First-principles data

Q: What does DFT (LDA) give for the (11-20) facet of RbLaCl<sub>4</sub> [#166] (10.2-Å-thick slab)?
A: The ionization potential (IP) is 7.05 eV.

Task: estimate the PBE+D3(BJ) result for the (001) surface of BaSeS3 [P21/m] (13.6 Å film).
Answer: ionization potential (IP) 4.63 eV

Q: What does HSE06@PBE give for a sheet of In2SeS [Cm] (1 layer)?
A: The ionization potential (IP) is 6.65 eV.

Q: What does DFT-PBEsol give for the (10-10) facet of PbSn<sub>2</sub>SSe<sub>2</sub> [#164] (7.3-Å-thick slab)?
A: The ionization potential (IP) is 4.91 eV.

Task: estimate the HSE06@PBE result for the (110) facet of zinc-blende GaAs [#216] (10.2-Å-thick slab).
Answer: ionization potential (IP) 5.28 eV
When it is measured, the ionisation energy is 5.47 eV ((110) face).

Task: estimate the PBE+D3(BJ) result for the (010) facet of In<sub>4</sub>AlGaAs<sub>6</sub> [#8] (18.9-Å-thick slab).
Answer: ionization potential (IP) 4.80 eV

Q: What does DFT-HSE06 give for the (010) surface of TaVO5 [P21/m] (3.7 Å film)?
A: The ionization potential (IP) is 7.93 eV.

Q: What does HSE06@PBE give for the (11-20) surface of GaAlSb2 [P3m1] (8.7 Å film)?
A: The ionization potential (IP) is 5.17 eV.

Q: What does DFT (LDA) give for the (010) surface of IrSbTe [Pca21] (12.8 Å film)?
A: The ionization potential (IP) is 5.17 eV.

Q: What does DFT-r2SCAN give for the (001) facet of alpha-cristobalite SiO<sub>2</sub> [#92] (7.0-Å-thick slab)?
A: The ionization potential (IP) is 8.39 eV.
In the lab, SiO2 (amorphous) shows an ionisation energy of 9.4 eV.

Task: estimate the LDA+U result for the (001) facet of pseudobrookite MgTi<sub>2</sub>O<sub>5</sub> (5.0-Å-thick slab).
Answer: ionization potential (IP) 6.07 eV

Task: estimate the DFT-PBE result for the (10-10) surface of wurtzite GaSb [P63mc] (11.4 Å film).
Answer: ionization potential (IP) 4.51 eV
When GaSb (F-43m) is measured, the ionisation energy is 4.8 eV (photoemission threshold).

Q: What does DFT-PBEsol give for the (0001) surface of hexagonal diamond Sn [P63/mmc] (3.8 Å film, hydrogen-capped)?
A: The ionization potential (IP) is 4.90 eV.

Task: estimate the DFT-PBE result for the (010) facet of TaNbO<sub>5</sub> [#8] (5.8-Å-thick slab).
Answer: ionization potential (IP) 6.15 eV

Q: What does DFT-PBEsol give for the (001) facet of Ir<sub>2</sub>SbAsS<sub>2</sub> [#4] (11.8-Å-thick slab)?
A: The ionization potential (IP) is 4.98 eV.

Q: What does DFT-PBE give for the (11-20) facet of ferroelectric LiTaO<sub>3</sub> [#161] (5.1-Å-thick slab)?
A: The ionization potential (IP) is 6.32 eV.